DFT results

- Cd<sub>3</sub>Hg<sub>2</sub>SeTe<sub>4</sub> (11-20) surface (R3m), 6.8 Å thick: N12-SX computed smallest direct gap 1.822 eV
- ZrGe<sub>2</sub>O<sub>6</sub> (10-10) surface (P-31m), 12.7 Å thick: HSE computed smallest direct gap 4.704 eV
- monoclinic hafnium oxide: TM computed smallest direct gap 4.142 eV [observed: smallest direct gap = 5.61 eV (monoclinic, powder, 300 K, diffuse reflectance)]
- Cs<sub>2</sub>AgNbS<sub>4</sub> (010) surface (Fddd), 10.6 Å thick: HISS+SOC computed smallest direct gap 2.853 eV
- In2GaAs2Sb (I-4m2), (100) surface, 6.4 Å film: GW (G₀W₀@r2SCAN) computed smallest direct gap 1.343 eV
- BaSbSe<sub>2</sub>F (P2<sub>1</sub>/c): rVV10 computed smallest direct gap 0.875 eV
- Rb<sub>2</sub>NaP (P6<sub>3</sub>/mmc): HSE computed smallest direct gap 0.843 eV, directionally averaged hole effective mass (harmonic mean) 1.044 m₀
- In3Ga2P4Sb (R3m), (11-20) surface, 6.2 Å film: N12-SX computed smallest direct gap 1.041 eV
- YCuSTe (P21/c), (010) surface, 11.0 Å film: r2SCAN+rVV10 computed smallest direct gap 0.642 eV
- Cs<sub>2</sub>PbF<sub>6</sub> (11-20) surface (P-3m1), 6.4 Å thick: HSE computed smallest direct gap 5.999 eV
- Ga<sub>5</sub>N<sub>2</sub>P<sub>3</sub> (100) surface (Imm2), 5.4 Å thick: r2SCAN+D3(BJ) computed smallest direct gap 1.319 eV
- La4CoCl5 (C2/m), (100) surface, 16.0 Å film: r²SCAN computed smallest direct gap 0.374 eV
- B<sub>2</sub>NAs (C2), freestanding sheet, 2-layer-thick film: LDA computed smallest direct gap 1.398 eV
- KAuC<sub>2</sub> (P4/mmm): HSE computed smallest direct gap 3.025 eV
- strontium trisulfide (SrS<sub>3</sub>) (P-42<sub>1</sub>m), (100) facet, 13.3 Å thick: r²SCAN computed smallest direct gap 1.670 eV
- Ag2S3 (Fdd2), (010) surface, 12.3 Å film: vdW-DF2 computed smallest direct gap 1.329 eV
- SrYCuS<sub>3</sub> (010) surface (P2<sub>1</sub>/m), 5.8 Å thick: HISS computed smallest direct gap 2.518 eV
- CsInBr<sub>3</sub> (110) surface (Fm-3m), 8.0 Å thick: HISS computed smallest direct gap 3.224 eV
- MgBi<sub>2</sub>O<sub>4</sub> (010) surface (C2/m), 6.7 Å thick: HSEsol computed smallest direct gap 3.346 eV
- CdHg2Te3 (F222), (110) surface, 6.0 Å film: GGA-PBEsol computed smallest direct gap 1.093 eV
- red lead (Pb<sub>3</sub>O<sub>4</sub>) (Pbam), (100) facet, 10.2 Å thick: HSE computed smallest direct gap 2.657 eV
- Rb<sub>2</sub>SrSn<sub>2</sub>Se<sub>4</sub> (010) surface (C2/m), 8.4 Å thick: r²SCAN computed smallest direct gap 1.577 eV
- Mg2Zn3Te5 (I-4m2), (100) surface, 4.4 Å film: r²SCAN computed smallest direct gap 2.799 eV
- Y<sub>2</sub>OS<sub>2</sub> (001) surface (P2<sub>1</sub>/c), 13.4 Å thick: HSE03 computed smallest direct gap 3.416 eV
- α-thorium tetrachloride (100) surface, 6.4 Å thick: HSE (remark: doubtful: the cells may differ in a second way, such as a distortion that only some of them made, so their differences needn't come from the stated change) computed smallest direct gap 5.926 eV
- RhAsS (P2<sub>1</sub>3): r2SCAN+D3(BJ)-ATM computed smallest direct gap 1.790 eV
- Ba<sub>2</sub>Ag<sub>2</sub>AsSb (P-6m2): HISS computed smallest direct gap 0.665 eV, directionally averaged hole effective mass (harmonic mean) 0.119 m₀
- ZnSiSb<sub>2</sub> (I-42d): LDA computed smallest direct gap 0.413 eV
- yttrium bromide (YBr<sub>3</sub>) (R-3), freestanding sheet, 4-layer-thick film: HSE06+D3(BJ) computed smallest direct gap 5.258 eV, directionally averaged hole effective mass (harmonic mean) 5.999 m₀
- SiGe (001) surface (P4<sub>1</sub>22), d<sub>slab</sub> = 6.9 Å, hydrogen termination: HSE computed smallest direct gap 2.607 eV
- CdHgZn3Te5 (R3m), (11-20) surface, 6.6 Å film: HISS computed smallest direct gap 2.443 eV
- Sb2S2Te (R3m), sheet, 1 layer: PBEsol+D3(BJ) computed smallest direct gap 1.138 eV